DFT results

[r²SCAN+SOC] GaS, free-standing 2D crystal, +3.6% equibiaxial in-plane strain: ionisation energy = 6.22 eV
[PBEsol] BaSrHfSnO6 [P42/mmc], -4.5% biaxial strain in the (001) plane: electron effective mass = 0.38 m_e
[PBEsol] Al2Ni [Immm], under biaxial strain of -1.6% in the (001) plane: mean atomic volume = 13.1 Å³/atom
[rigid-ion Morse (force field)] ilmenite-type ZnGeO3, +1% axial strain in the [1-100] direction: strain energy = 0.891 meV per atom, stress along the uniaxial loading direction (positive for tension) = 2.927 GPa
[PBE] AlB3P4 [P-43m]: calculated lowest direct band-gap energy E_dir = 0.889 eV
[MACE-MPA-0 (machine-learned potential)] CdZnSi2O6 [R3]: mean atomic volume = 10.7 Å³/atom
[SevenNet-0 (machine-learned potential)] AuCuO2 [R-3m]: heat of formation = -0.06 eV/atom
[PBEsol] SrBi2TiO6 [P4/mmm]: net spin moment = 0.20 μB/atom
[HSE06@PBE] Zr3HfS8 [P-4m2]: calculated lowest direct band-gap energy E_dir = 1.884 eV
[CHGNet 0.3.0 (machine-learned potential)] IrSi [P213], +0.5% axial strain in the [001] direction (remark: without LO-TO splitting): highest Γ-point phonon frequency = 224 1/cm
[PBE] GaInZn2O5 [P63/mmc], +4.5% (0001) biaxial strain, out-of-plane dimension fixed: electron effective mass = 0.15 m_e [measured: unstrained GaInZn2O5 (P63/mmc): electron mass = 0.2 m_e (Seebeck coefficient against carrier density)]
[WC] ScLuAl2O6 [P-3m1]: orientationally averaged effective hole mass (harmonic average) = 1.118 m_e
[PBEsol] TiNbCo6 [P4/mmm], -1% uniaxial strain along [001]: density of states N(E) averaged over approximately E_F ± 0.2 eV = 1.095 states/eV per atom, strain energy = 0.893 meV per atom, stress along the uniaxial loading direction (positive for tension) = -2.274 GPa
[r2SCAN] TaSi [Cmmm]: mean atomic volume = 15.6 Å³/atom
[WC] Ba2GaVO6 [Pmm2]: orientationally averaged effective hole mass (harmonic average) = 1.405 m_e
[PBEsol] VHfO4 [I41md]: net spin moment = 0.17 μB/atom
[PBEsol] MoWSi4 [P2], under biaxial strain of +1% in the (001) plane: mean atomic volume = 13.5 Å³/atom
[vdW-DF-cx] Se [P3121]: second-order elastic constant C33 = 102.1 GPa, second-order elastic constant C44 = 40.28 GPa, VRH Poisson's ratio = 0.233, longitudinal wave speed c_L in a polycrystal = 3.298 km/s, speed of sound (shear waves, polycrystal) = 1.946 km/s, elastic Debye temperature θ_D = 221.8 K [measured: Se (amorphous): Poisson's ratio = 0.33, longitudinal speed of sound = 1.84 km/s (ultrasonic), transverse speed of sound = 0.96 km/s (290 K); Se (trigonal, P3121): Debye temperature = 152.5 K (single crystal, calorimetric)]
[PW91] SnZrSe4, free-standing 2D crystal: work function Φ = 5.94 eV
[PBEsol] Ni8PtFe3 [Pmmm], under biaxial strain of -3% in the (001) plane: net spin moment = 1.12 μB/atom
[vdW-DF-cx] AlSc2Y2N5 [Cm]: calculated electronic band gap = 0.39 eV
[PET-MAD-S 1.6 (machine-learned potential)] Ta3Hf2C5 [I4/mmm] (remark: without LO-TO splitting): highest Γ-point phonon frequency = 608 1/cm
[PBEsol] rutile WO2 [P42/mnm]: density of states N(E) averaged over approximately E_F ± 0.2 eV = 0.270 states/eV per atom
[PBEsol] CsGeI2Br [Pmmm], +2% biaxial strain in the (001) plane (remark: without LO-TO splitting): highest Γ-point phonon frequency = 140 1/cm
[PBE] Sn2GeSiO6 [R3]: electron effective mass = 0.88 m_e
[PET-OMat-S (machine-learned potential)] zinc-blende InSb [F-43m], +2% biaxial strain in the (001) plane: strain energy = 3.394 meV per atom, mean in-plane stress σ_∥ (positive = tensile) = 0.800 GPa
[PET-OMat-S (machine-learned potential)] Al3NPAs [P3m1]: mean atomic volume = 17.9 Å³/atom
[r2SCAN] CsCl-type RuV, under biaxial strain of +2% in the (001) plane: density of states N(E) averaged over approximately E_F ± 0.2 eV = 1.552 states/eV per atom, average Fermi velocity = 3.017 10⁵ m/s, strain energy = 9.828 meV per atom, mean in-plane stress σ_∥ (positive = tensile) = 5.299 GPa
[PBEsol+D3] BiBeLi [P63/mmc]: electron effective mass = 0.28 m_e
[revTPSS] bcc Ti: mean atomic volume = 16.6 Å³/atom [measured: volume = 17.68 Å³/atom (298 K, diffraction)]
[rev-vdW-DF2] SnGeSeTe [Pm], under 1.5 GPa pressure: maximum first-shell Ge–neighbour separation r_max = 2.788 Å, relative volume variation = -4.618 %
[Stillinger-Weber (force field)] ZnS [P63mc], +1.6% biaxial strain in the (0001) plane: mean atomic volume = 20.0 Å³/atom [measured: unstrained ZnS (4-layer polytype, P63mc): volume = 19.81 Å³/atom (diffraction)]